Crystal; Space group; Functional; Remark; Result; experiment
AlZnPtRu; F-43m, #216; vdW-DF; -; "density of states within about 0.2 eV of the Fermi energy 0.331 states/eV per atom; average band velocity magnitude at EF 7.151 10⁵ m/s"; -
Ba₃SSe₂; Immm, #71; GW (G0W0@r²SCAN); -; calculated electronic band gap 3.4 eV; -
BiAuNaCs; Ama2, #40; DFT (PBEsol); doubtful; harmonic average of the effective mass of holes over crystal directions 0.551 mₑ; -
Sc₅Y₃O₄; C2, #5; hybrid DFT (HSE06); -; density of states within about 0.4 eV of the Fermi energy 0.404 states/eV per atom; -
Sn5Ge4Si; I-4; hybrid DFT (HSE06); -; volume 28 Å3/atom; -
1T-TaSe₂; P-3m1, #164; vdW-DF3-opt2; -; calculated electronic band gap 0.0 eV; TaSe2 (P63/mmc): band gap = 0 eV (a metal, no gap)
Bi2OTe2; C2/m; rVV10; without LO-TO splitting; highest Γ-point phonon frequency 474 1/cm; -
AlGaIn₂As₄; R3m, #160; PBEsol+D3; -; formation energy from the elements -0.3 eV atom⁻¹; -